Calculated properties

formula	symmetry	system	theory	remark	result	experiment
wurtz-stannite Cu2CdSiS4	-	-1.5% uniaxial deformation along [010]	GW (G0W0@r2SCAN)	doubtful: the differences between the cells may be largely numerical noise or rounding	calculated minimum direct energy gap 1.878 eV	unstrained Cu2CdSiS4 (Pmn21): optical gap 2.52 eV (at an unstated temperature, by diffuse reflectance spectroscopy)
BaMnWO6	P312	-	DFT (PBEsol)	doubtful	electron effective mass 3.38 mₑ	-
MgCr2SnO6	R3	in the unit cell of MnCr2SnO6	r2SCAN meta-GGA	-	net magnetization 0.60 μB/atom	-
Ni2GeO4	Fd-3m	at 4 GPa	r2SCAN meta-GGA	-	maximum spin magnetic moment on a single atom 1.673 μ_B	Ni2GeO4 (cubic, Fd-3m) at ambient pressure: ordered moment 2.2 μB (for Ni, 4.2 K)
MnRe3Ga4Si4	I4mm	-	r2SCAN meta-GGA	-	Γ-point frequency of the computational cell's topmost phonon branch 450.4 cm-1; ΔE_mix vs. P4/nmm ReGaSi and P4/nmm MnGaSi 16.10 meV/atom	-
B4P2AsSb	Amm2	at a pressure of 5 GPa	AM05	-	average volume per atom 13.0 Å³ per atom	-
LaScO3	R-3	-	optPBE-vdW	-	calculated minimum direct energy gap 4.209 eV	LaScO3 (Pnma): band gap 6.0 eV (onset of optical conductivity)
Ba2ZrGeO6	Fm-3m	-	evGW0@r2SCAN	-	calculated minimum direct energy gap 6.035 eV	-
Cu5In	C2/m	-	mBEEF	doubtful: it includes the strain energy of another functional's geometry	heat of formation 0.01 eV atom⁻¹	-
ZrTiBSe	P-6m2	-	r2SCAN meta-GGA	-	bulk resistivity at room temperature 33.5 μΩ-cm	-
ZrRhBi	F-43m	-	optB88-vdW	-	average volume per atom 22.3 Å³ per atom	-
Hf4ZrTiSn2	I4/mmm	-	DFT (PBEsol)	-	polycrystalline transverse sound velocity 2.049 km s⁻¹; θ_D from elastic constants 249.8 K	-
hcp Co	P63/mmc	+3% shear strain between [1-100] and [0001]	PBEsol+DMFT	-	calculated band gap 0.00 eV	unstrained Co (P63/mmc): band gap 0 eV (a metal, no gap)
ordered Cd0.5Zn0.5S0.25Se0.75	Amm2	-	CAM-B3LYP	without LO-TO splitting	highest optical phonon frequency at Γ 273 cm-1	-
ordered Rb0.5K1.5N2F	Cm	at a pressure of 15 GPa	r2SCAN+SOC	-	average volume per atom 14.2 Å³ per atom	-
CuZnAs	P6_3mc	-	DFT-LDA	-	DOS near E_F (about ±0.2 eV) 0.107 states/eV per atom	-
PdPtSn2S8	P-1	under biaxial strain of +3.6% in the (100) plane	rVV10	-	lowest optical phonon frequency at Γ (imaginary shown as negative) 68.36 cm-1	-
Al3P2As	Imm2	under biaxial strain of +0.8% in the (001) plane	DFT (PBEsol)	without LO-TO splitting	highest optical phonon frequency at Γ 428 cm-1	-
Ca3In2Al	Cmmm	-	PET-MAD-S 1.6 (machine-learned potential)	-	lowest optical phonon frequency at Γ (imaginary shown as negative) 32.35 cm-1	-
ordered Cd0.5Hg0.5C2N2Se1.5S0.5	P1	-	r2SCAN+D3(BJ)-ATM	doubtful: it includes the strain energy of another functional's geometry	ΔE_mix vs. I-4 CdHgC4N4Se4 and I-4 CdHgC4N4S4 0.312 meV/atom	-
Ag2GaBTe2Se2	C2	-	DFT (PBEsol)	-	heat of formation -0.11 eV atom⁻¹	-
Au2CdSiS4	I-42m	-	DFT (PBEsol)	-	heat of formation -0.32 eV atom⁻¹	-
WPt3In2	P4/mmm	-	HSEsol	-	B_0 217 GPa	-
ZrAuAl	P6_3/mmc	+3% uniaxial deformation along [11-20]	HSE06 hybrid DFT	-	lowest optical phonon frequency at Γ (imaginary shown as negative) -97.12 cm-1	-